DFT results

- alpha-molybdenum monoboride: DFT (r2SCAN) volume 10.3 Å³/atom; vs experiment: volume 10.23 Å³/atom (diffraction)
- BaHOBr in P3m1: DFT (r2SCAN) volume 22.0 Å³/atom
- trigonal WPtPbO6 in P312: PET-OMAD-S (machine-learned potential) volume 14.0 Å³/atom
- tetragonal AuSr2LiO4 in P4/mmm: HSE03+SOC volume 13.9 Å³/atom
- Ba2Sc2O5 in P4/mmm: DFT (LDA) volume 15.0 Å³/atom
- Mg3ZnO4 in P4/mmm: PET-MAD-S 1.6 (machine-learned potential) volume 9.4 Å³/atom
- monoclinic Si2GeSn in Cm: DFT (r2SCAN) volume 19.5 Å³/atom
- orthorhombic AuPtRhHf in Pmmm: MS-B86bl volume 15.9 Å³/atom
- Ni5Pb in Cmmm: DFT (PBEsol) volume 12.2 Å³/atom
- trigonal AlZnAu2In in P3m1: DFT (PBEsol) volume 18.9 Å³/atom
- CsCd4Bi3 in P4/mmm: DFT (PBEsol) volume 32.4 Å³/atom
- cubic SbRh3 in Pm-3m, +1.2% biaxial strain in the (001) plane: PBEsol+SOC volume 15.1 Å³/atom
- Ca10CuAg in I4/mmm, -1.2% biaxial strain in the (110) plane: DFT (r2SCAN) volume 35.5 Å³/atom
- rhombohedral Zr4Ti in R-3m: DFT (r2SCAN) volume 21.8 Å³/atom
- cubic InCa3O in Pm-3m, at 4 GPa: DFT (PBEsol) volume 21.0 Å³/atom
- tetragonal Mg2SiO4 (magnesium orthosilicate) in I-42d: PET-MAD-S 1.6 (machine-learned potential) volume 11.0 Å³/atom; vs experiment: Mg2SiO4 (Pnma): volume 10.37 Å³/atom (298 K, diffraction)
- tetragonal CrVMoWC2 in P4mm: MACE-MPA-0 (machine-learned potential) volume 11.1 Å³/atom
- ScAu5 in P4/mmm: DFT (r2SCAN) volume 18.1 Å³/atom
- orthorhombic Al2Ga3P3Sb2 in Imm2: DFT (LDA) volume 22.8 Å³/atom
- hexagonal SnRu in P6_3/mmc: SCAN volume 19.4 Å³/atom
- cubic AlAu2 in Fm-3m: optB88-vdW volume 18.9 Å³/atom
- orthorhombic CdFr2Te2 in Ibam: DFT (r2SCAN) volume 48.3 Å³/atom
- monoclinic La4O2Te3S in Cm: DFT (r2SCAN) volume 27.1 Å³/atom
- cubic AlCu2Pd in F-43m: BEEF-vdW volume 13.6 Å³/atom
- hexagonal Cd5Au in P-62m: DFT (PBEsol) volume 19.5 Å³/atom
- rhombohedral GaNiCaSr in R3m: DFT (r2SCAN) volume 29.5 Å³/atom
- monoclinic CdSnO3 (cadmium metastannate) in P2_1/m: DFT (r2SCAN) volume 15.0 Å³/atom
- rhombohedral ZrBi2CaO6 in R3, at 6 GPa: MACE-MPA-0 (machine-learned potential) volume 14.8 Å³/atom
- tetragonal ZnAu5La in I-4m2: DFT (PBEsol) volume 19.0 Å³/atom
- cubic AlMn2Mo in Fm-3m, -1.5% biaxial strain in the (001) plane: LAK (remark: doubtful) volume 15.2 Å³/atom
- monoclinic CdMgPd4Pt4 in C2/m: PET-OMat-S (machine-learned potential) volume 15.9 Å³/atom
- Pb2GeSiO8 in C2/m: DFT (PBEsol) volume 11.2 Å³/atom